First-principles data

Task: estimate the DFT (r2SCAN) result for Co2Sn5 (C2/c).
Answer: E_form 0.18 eV atom⁻¹

Task: estimate the hybrid DFT (HSE06) result for Zn₂Ta₂NF₁₁ (C2/c, #15).
Answer: E_form -2.81 eV atom⁻¹

Task: estimate the r2SCAN+rVV10 result for Li₂ZnGe₅ (I4̄2d, #122).
Answer: E_form -0.15 eV atom⁻¹

Q: What does DFT (r2SCAN) give for Ti2Cd2O (P-3m1)?
A: The E_form is -1.10 eV atom⁻¹.

Task: estimate the r2SCAN+rVV10 result for MgGeTe2 (R-3m).
Answer: E_form -0.47 eV atom⁻¹

Task: estimate the DFT (r2SCAN) result for Sc2Ga5RhO12 (P-1).
Answer: E_form -2.37 eV atom⁻¹

Q: What does DFT (r2SCAN) give for Zr4Sb5 (P63/mcm)?
A: The E_form is -0.56 eV atom⁻¹.

Q: What does DFT (r2SCAN) give for Zr₂Fe₃Ni (Pmma, #51)?
A: The E_form is -0.21 eV atom⁻¹.

Task: estimate the DFT (r2SCAN) result for ScBeAlC₂ (P3m1, #156).
Answer: E_form -0.54 eV atom⁻¹

Q: What does DFT (r2SCAN) give for Hf₁₃Mo₃N₁₆ (Pm3̄m, #221)?
A: The E_form is -1.58 eV atom⁻¹.

Task: estimate the DFT-PBEsol result for Cs2SiTe3 (C2/m).
Answer: E_form -0.68 eV atom⁻¹

Task: estimate the DFT (r2SCAN) result for SrAl₃Si (P4/nmm, #129).
Answer: E_form -0.26 eV atom⁻¹

Q: What does r2SCAN+rVV10 give for SrLaCrGeO₆ (F4̄3m, #216)?
A: The E_form is -2.90 eV atom⁻¹.

Q: What does DFT (r2SCAN) give for TaIrAuAl (P4/nmm)?
A: The E_form is -0.50 eV atom⁻¹.

Q: What does DFT-PBEsol give for Hf₁₁Nb₅N₁₆ (I4mm, #107)?
A: The E_form is -1.67 eV atom⁻¹.

Task: estimate the DFT (r2SCAN) result for LiWSbO6 (P-421m).
Answer: E_form -2.05 eV atom⁻¹

Task: estimate the DFT-PBEsol result for CaPt₂Sn₃ (Pn3̄m, #224).
Answer: E_form -0.69 eV atom⁻¹

Q: What does DFT (r2SCAN) give for Pd₉Zn₈Si₂ (P4/mmm, #123)?
A: The E_form is -0.53 eV atom⁻¹.

Task: estimate the hybrid DFT (HSE06) result for orthorhombic NaTaO3 (Pnma).
Answer: E_form -2.74 eV atom⁻¹
As measured, NaTaO3 (Pnma) has a formation enthalpy of -1378 kJ/mol (orthorhombic perovskite, powder, 298 K, oxide melt solution calorimetry with thermochemical cycle).

Q: What does r2SCAN+rVV10 give for Y₆MoH₆O₆ (R3̄, #148)?
A: The E_form is -2.25 eV atom⁻¹.

Task: estimate the DFT (r2SCAN) result for CoNiPt (P2/m, #10).
Answer: E_form -0.07 eV atom⁻¹

Task: estimate the DFT (r2SCAN) result for ZrIr₂Pd₂ (Cmmm, #65).
Answer: E_form -0.66 eV atom⁻¹

Q: What does DFT (r2SCAN) give for Mg₃Cr₂O₉ (P2₁/m, #11)?
A: The E_form is -2.35 eV atom⁻¹.

Q: What does DFT (r2SCAN) give for HoZnPO (R3̄m, #166)?
A: The E_form is -2.12 eV atom⁻¹.